Computed values

crystal  symmetry  system  method  remark  highest optical phonon frequency at Γ [1/cm]  expt.
sulvanite-type Cu3TaS4  P-43m  -  GGA-PBE  without LO-TO splitting  408  Cu3TaS4 (P-43m): highest zone-centre phonon 413 cm⁻¹ (nanostructure, Raman)
cubic magnesium cadmium gallium oxide (MgCdGa4O8)  No. 216  -  GFN1-xTB (tight binding)  without LO-TO splitting  542  -
orthorhombic Cs3Cl2Br  No. 71  -  GGA-PBE  without LO-TO splitting  107  -
tetragonal cadmium mercury sulfide (Cd2HgS3)  No. 119  +1% biaxial strain in the (001) plane  PET-OMat-S+D3(BJ) (machine-learned potential)  without LO-TO splitting  275  -
B1 lithium chloride  -  +3% biaxial strain in the (110) plane  GGA-PBEsol  without LO-TO splitting  197  LiCl (Fm-3m): highest zone-centre phonon 201 cm⁻¹ (film, far-infrared transmission)
Pt6GeSi2  P31m  -  MACE-MPA-0 (machine-learned potential)  without LO-TO splitting  381  -
trigonal tantalum titanium silicide (TaTiSi)  No. 153  -  PET-OMat-S (machine-learned potential)  without LO-TO splitting  309  -
delafossite AlAuO2  No. 166  -  MACE-MPA-0 (machine-learned potential)  without LO-TO splitting  583  -
AuAg3  Cmmm  -  EAM (force field)  without LO-TO splitting  182  -
rhombohedral Al2CS  No. 160  -3% biaxial strain in the (0001) plane, other dimensions held  GGA-PBE  without LO-TO splitting  739  -
NiAs-type SnAu  -  -  r²SCAN  without LO-TO splitting  157  -
zinc-blende ZnS  No. 216  -2% biaxial strain in the (111) plane  PET-OMAD-S+D3(BJ) (machine-learned potential)  without LO-TO splitting  307  unstrained ZnS (F-43m): highest zone-centre phonon 278 cm⁻¹ (at 16 K, by Raman scattering)
NbSSe  -  two-dimensional crystal, -0.75% biaxial strain in its plane  GFN1-xTB (tight binding)  without LO-TO splitting  334  -
alpha-quartz SiO2  P3221  +1% biaxial strain in the (0001) plane  GGA-PBE  without LO-TO splitting  1140  unstrained SiO2 (P3221): highest zone-centre phonon 1157 cm⁻¹ (1.5 K, infrared reflectivity fit)
orthorhombic ordered Ta0.5Nb0.5P  No. 44  +1% biaxial strain in the (001) plane  GGA-PBEsol  without LO-TO splitting  398  -
trigonal Hg2BaCTe  No. 156  -  PET-MAD-S 1.6 (machine-learned potential)  without LO-TO splitting  408  -